First-principles data

DD-RSH-CAM gives HgMgS2 (space group R-3m) (biaxially strained by +0.5% in the (0001) plane) a theoretical lowest direct bandgap of 3.499 eV.
HSE06 predicts that alpha-boron (space group R-3m) ([11-20] axis strained by +2.25%, remaining dimensions unchanged) has a theoretical lowest direct bandgap of 2.758 eV. In the lab, B (amorphous) shows a smallest direct gap of 2.08 eV (298 K, onset of direct absorption, tentative assignment, 0.37 um film, optical absorption).
N12-SX predicts that tungsten dinitride (WN2) (space group P-6m2) (biaxially strained by -2.4% in the (10-10) plane) has a theoretical lowest direct bandgap of 2.269 eV.
HISS gives SnGe2SiS8 (space group P-4) a theoretical lowest direct bandgap of 4.318 eV.
r²SCAN predicts that WY6O12 (space group R-3) ([0001] axis strained uniaxially by -2.4%) has a theoretical lowest direct bandgap of 3.523 eV.
PBE0 predicts that beta-gallium oxide (space group C2/m) has a theoretical lowest direct bandgap of 4.911 eV. In the lab, it shows a smallest direct gap of 4.9 eV (β, ARPES).
LC-ωPBE predicts that SrMg3S4 (space group P4/mmm) has a theoretical lowest direct bandgap of 8.461 eV.
sX-LDA gives Pb6SiO8 (space group F-43m) a theoretical lowest direct bandgap of 3.048 eV.
TASK gives gallium(III) selenide (Ga2Se3) (space group Imm2) (constrained to the Ga2S3 lattice) a theoretical lowest direct bandgap of 2.022 eV. In experiments on unstrained Ga2Se3 (α, sphalerite, F-43m), the smallest direct gap is 2.1 eV.
GGA-PBEsol predicts that CuPS3 (space group P4_2/mnm) (at 4 GPa) has a theoretical lowest direct bandgap of 1.129 eV. In experiments on CuPS3 (P42/mnm) at ambient pressure, the band gap is 2.2 eV (298 K, UV-vis diffuse reflectance).
HSE06 gives In2Ga2P3Bi (space group Cmm2) a theoretical lowest direct bandgap of 0.249 eV.
r2SCANh predicts that zinc germanate (Zn2GeO4) (space group Imma) has a theoretical lowest direct bandgap of 2.801 eV. When Zn2GeO4 (R-3) is measured, the band gap is 4.4 eV (powder, diffuse reflectance).
B3PW91 gives TiMgK2Te4 (space group I-42m) a theoretical lowest direct bandgap of 2.434 eV.
r2SCANh gives LuMgNO (space group P4/mmm) (constrained to the MgScNO lattice) a theoretical lowest direct bandgap of 1.485 eV.
r2SCANh gives MgCaSeS (space group Amm2) ([010] axis strained uniaxially by -2.4%) a theoretical lowest direct bandgap of 3.807 eV.
HSE06 predicts that Zn4BeSeTe4 (space group Imm2) (biaxially strained by +1.5% in the (100) plane) has a theoretical lowest direct bandgap of 2.209 eV.
HSE12s predicts that Al5C3N (space group P6_3mc) (under biaxial strain of +3% in the (10-10) plane, other dimensions fixed) has a theoretical lowest direct bandgap of 2.474 eV.
HSE06 gives Pb3SrO4 (space group I4mm) a theoretical lowest direct bandgap of 3.325 eV.
Hartree-Fock gives Sc4ZnAs4S (space group R3m) a theoretical lowest direct bandgap of 7.629 eV.
MN12-L gives barium aluminum niobate (Ba2AlNbO6) (space group Fm-3m) (at 6 GPa) a theoretical lowest direct bandgap of 3.789 eV.
GGA-PBEsol predicts that ZnMg5O6 (space group P-6m2) has a theoretical lowest direct bandgap of 2.831 eV.
HSE06 predicts that ZnMg3O4 (space group Cmmm) (biaxially strained by -1% in the (001) plane) has a theoretical lowest direct bandgap of 5.448 eV.
HSE06 gives hafnium oxide (HfO2) (space group C2/m) (constrained to the TiO2 lattice) a theoretical lowest direct bandgap of 6.441 eV. As measured, unstrained HfO2 (monoclinic, P21/c) has a smallest direct gap of 5.61 eV (powder, 300 K, diffuse reflectance).
DD-r2SCANH predicts that GaAlB2N4 (space group R3m) (at 10 GPa) has a theoretical lowest direct bandgap of 5.862 eV.
RS-DDH gives BiRhZr (space group F-43m) (biaxially strained by +2% in the (001) plane) a theoretical lowest direct bandgap of 1.140 eV.
optB88-vdW predicts that alpha-quartz silica has a theoretical lowest direct bandgap of 6.152 eV. As measured, SiO2 (P42/mnm) has an optical gap of 8.75 eV (single crystal, 290 K, optical absorption threshold).
r²SCAN gives Ca6Ge2O (space group Fm-3m) (constrained to the Ca6Sn2O lattice) a theoretical lowest direct bandgap of 0.685 eV.
v2-sregTM gives SnSiO4 (space group Cmmm) a theoretical lowest direct bandgap of 2.576 eV.
LDA predicts that barium hexafluorogermanate (BaGeF6) (space group R-3m) has a theoretical lowest direct bandgap of 5.770 eV.
MN12-L gives AgCuFr2O4 (space group Amm2) ([100] axis strained uniaxially by +1%) a theoretical lowest direct bandgap of 1.583 eV.
TASK predicts that BaSiO3 (space group R-3m) (-1.5% uniaxial strain along [1-100]) has a theoretical lowest direct bandgap of 5.933 eV.
HLE17 predicts that GaAl4N2P3 (space group I-4m2) (-3.6% biaxial strain in the (001) plane, other dimensions held) has a theoretical lowest direct bandgap of 0.344 eV.